Calculated properties

InGaSb2 (P3m1) was studied in DFT (PBEsol), where its lattice constant a equals 4.454 Å, its c-axis length equals 7.351 Å, its theoretical density equals 5.628 g cm⁻³, its average nearest-neighbor distance ⟨d_NN⟩ equals 2.698 Å and its minimum atomic pair distance r_min equals 2.658 Å.
As measured, V3Ge (Pm-3n) has a = 4.769 Å (beta-W type (A15), X-ray diffraction). Within DFT-LDA, A15 V3Ge (Pm-3n) is found to have a lattice constant a of 4.665 Å.
Within DFT (PBE), BaZrO3 (Cmmm) (under +0.8% of biaxial strain in the (110) plane) is found to have a lattice constant a of 5.948 Å, a lattice parameter b of 6.027 Å and a c-axis length of 4.262 Å.
Within DFT (PBEsol), O substituting for N (site 5 of 6) in LaBN2 (P-1) (1 in 12) is found to have a lattice constant a of 6.535 Å, a lattice parameter b of 6.864 Å, a c-axis length of 7.777 Å, a mean shortest interatomic distance from the doping site of 1.409 Å and a change in average atomic volume of -0.152 %.
Within rev-vdW-DF2, W3MoSe7Te (P3m1) is found to have a lattice constant a of 3.331 Å and a c-axis length of 26.41 Å.
Within DFT (PBEsol), substitutional aluminum on the silicon site (site 1 of 3) in Ge4Si3C (R3m) (1 in 12) is found to have a lattice constant a of 3.739 Å, a c-axis length of 37.64 Å, a ⟨d_NN⟩ (dopant site, 4-fold coordination) of 2.364 Å and a change in average atomic volume of 0.042 %.
Within rVV10, TlGa3Ge4Te4 (P1) is found to have a lattice constant a of 4.210 Å, a lattice parameter b of 7.285 Å and a c-axis length of 12.08 Å.
Measurements on HfO2 (P21/c) find a = 5.116, b = 5.172, c = 5.295 Å (on the paper's own axes) and a density of 10.108 g/cm³ (monoclinic, baddeleyite type, 298 K, X-ray density). Within DFT (r2SCAN), monoclinic HfO2 is found to have a lattice constant a of 5.093 Å, a lattice parameter b of 5.159 Å, a c-axis length of 5.269 Å, a theoretical density of 10.24 g cm⁻³, an average nearest-neighbor distance ⟨d_NN⟩ of 2.066 Å and an angle between the a and c axes of the conventional cell of 99.48 degrees.
Within DFT (PBE), substitutional sulfur on the arsenic site (site 2 of 2) in In2Ga5P5As2 (Cm) (1 in 6) is found to have a lattice constant a of 6.997 Å, a lattice parameter b of 4.044 Å, a c-axis length of 23.21 Å, a ⟨d_NN⟩ (dopant site, 4-fold coordination) of 2.505 Å and a change in average atomic volume of 0.438 %.
Sb3AsO6 (P21) was studied in PBE+D3(BJ) (remark: doubtful), where its lattice constant a equals 4.387 Å.
Within DFT (PBEsol), AuAg9InSn (Pm) is found to have a lattice constant a of 5.832 Å, a lattice parameter b of 4.106 Å and a c-axis length of 9.209 Å.
TaReS2Te2 (Imm2) was studied in DFT (r2SCAN), where its lattice constant a equals 7.097 Å, its lattice parameter b equals 7.598 Å and its c-axis length equals 10.28 Å.
Within DFT (r2SCAN), Ta substituting for W (next to 4 Mo and 4 W) in WMo (C2/m) (1 in 12) is found to have a lattice constant a of 9.999 Å, a lattice parameter b of 3.164 Å, a c-axis length of 8.959 Å, a ⟨d_NN⟩ (dopant site, 8-fold coordination) of 2.759 Å and a change in average atomic volume of 0.470 %.
Within DFT (r2SCAN), TiTaC2 (P4/mmm) is found to have a lattice constant a of 3.118 Å and a c-axis length of 4.400 Å.
Within PBE+D3(BJ), Cl substituting for S (site 1 of 3) in WMoS3Te (P3m1) (1 in 12) is found to have a lattice constant a of 3.231 Å, a c-axis length of 12.52 Å, a ⟨d_NN⟩ (dopant site, 3-fold coordination) of 2.534 Å and a change in average atomic volume of 0.398 %.
Ge2TeSe (Pmc21) was studied in rev-vdW-DF2, where its lattice constant a equals 4.078 Å, its lattice parameter b equals 4.401 Å, its c-axis length equals 11.60 Å, its theoretical density equals 5.612 g cm⁻³, its average nearest-neighbor distance ⟨d_NN⟩ equals 2.636 Å and its average spacing between adjacent layers equals 5.801 Å.
Si2GeN4 (Imma) was studied in DFT (PBE), where its lattice constant a equals 5.623 Å, its lattice parameter b equals 5.642 Å and its c-axis length equals 7.966 Å.
Substitutional arsenic on the tellurium site in InGaTe2 (R-3m) (25% As) was studied in DFT (r2SCAN), where its lattice constant a equals 4.166 Å, its c-axis length equals 20.59 Å, its ⟨d_NN⟩ (dopant site, 6-fold coordination) equals 2.792 Å and its change in average atomic volume equals -7.127 %.
O substituting for F (next to 1 Hg) in Cs2HgF4 (I4/mmm) (under -1.5% of biaxial strain in the (001) plane (on the ordered crystal's own axes), 1 in 20) was studied in DFT-LDA, where its lattice constant a equals 4.469 Å, its c-axis length equals 14.13 Å, its mean shortest interatomic distance from the doping site equals 1.991 Å and its change in average atomic volume equals -0.617 %.
In experiments on IrO2 (P42/mnm), a = 4.49, c = 3.14 Å (rutile). IrO2 (P42/mnm) was studied in DFT (PBEsol), where its lattice constant a equals 4.484 Å and its c-axis length equals 3.165 Å.
Experiment gives BaMnO3 (P63/mmc) a = 5.7, c = 4.816 Å (295 K, powder X-ray diffraction). Experiment gives BaMnO3 (β, hexagonal, P63/mmc) a density of 6.07 g/cm³ (pycnometry). 2H-BaMnO3 (P63/mmc) was studied in DFT (PBEsol) (remark: not the ground state), where its lattice constant a equals 5.671 Å, its c-axis length equals 4.852 Å, its theoretical density equals 5.904 g cm⁻³, its average nearest-neighbor distance ⟨d_NN⟩ equals 2.089 Å and its Ba–neighbour distance averaged over the 12 closest atoms equals 2.934 Å.
Substitutional phosphorus on the germanium site (site 1 of 5) in SnGe (Cm) (1 in 15) was studied in DFT (PBEsol), where its lattice constant a equals 7.518 Å, its lattice parameter b equals 4.331 Å, its c-axis length equals 17.86 Å, its ⟨d_NN⟩ (dopant site, 4-fold coordination) equals 2.495 Å and its change in average atomic volume equals -0.038 %.
Within DFT (PBEsol), substitutional titanium on the indium site in NaInSe2 (R-3m) (14.3% Ti) is found to have a lattice constant a of 3.957 Å, a c-axis length of 20.78 Å, a ⟨d_NN⟩ (dopant site, 6-fold coordination) of 2.621 Å and a change in average atomic volume of -1.370 %.
Within DFT (PBE), Mo2AlC MAX phase (P63/mmc) is found to have a lattice constant a of 3.021 Å and a c-axis length of 13.52 Å.
Within DFT (PBE), In substituting for Zr in reidite (ZrSiO4) (I41/a) (25% In) is found to have a lattice constant a of 4.779 Å, a c-axis length of 10.77 Å, a ⟨d_NN⟩ (dopant site, 8-fold coordination) of 2.293 Å and a change in average atomic volume of 1.736 %.
Substitutional lead on the aluminum site in 2H-AlP (1 in 18) was studied in DFT (PBEsol), where its lattice constant a equals 3.898 Å, its c-axis length equals 6.369 Å, its ⟨d_NN⟩ (dopant site, 4-fold coordination) equals 2.646 Å and its change in average atomic volume equals 2.039 %.
Substitutional lead on the indium site (site 1 of 2) in InGaP2 (R3m) (1 in 8) was studied in DFT (PBEsol), where its lattice constant a equals 4.018 Å, its c-axis length equals 39.54 Å, its ⟨d_NN⟩ (dopant site, 4-fold coordination) equals 2.622 Å and its change in average atomic volume equals 1.480 %.
Substitutional iodine on the selenium site in WMo3Se2Te6 (P-6m2) (1 in 6) was studied in rev-vdW-DF2, where its lattice constant a equals 3.487 Å, its c-axis length equals 27.73 Å, its ⟨d_NN⟩ (dopant site, 3-fold coordination) equals 2.809 Å and its change in average atomic volume equals 0.971 %.
ScSbSeTe2 (R3m) was studied in PBE+D3(BJ), where its lattice constant a equals 4.078 Å and its c-axis length equals 29.31 Å.
GaAl5N3P3 (P1) was studied in DFT (PBEsol), where its lattice constant a equals 3.478 Å, its lattice parameter b equals 6.512 Å, its c-axis length equals 8.506 Å, its theoretical density equals 3.174 g cm⁻³, its average nearest-neighbor distance ⟨d_NN⟩ equals 2.056 Å and its Ga–neighbour distance averaged over the 4 closest atoms equals 2.151 Å.
Measurements on Ba5Si3 (P4/ncc) find a = 8.465, c = 16.45 Å (298 K, diffraction). Ba5Si3 (P4/ncc) was studied in DFT (r2SCAN), where its lattice constant a equals 8.523 Å and its c-axis length equals 16.54 Å.
Experimentally, GeSb4Te7 (P-3m1) has a = 4.21, c = 23.65 Å (hexagonal). Within rev-vdW-DF2, hexagonal GeSb4Te7 (P-3m1) is found to have a lattice constant a of 4.306 Å and a c-axis length of 23.64 Å.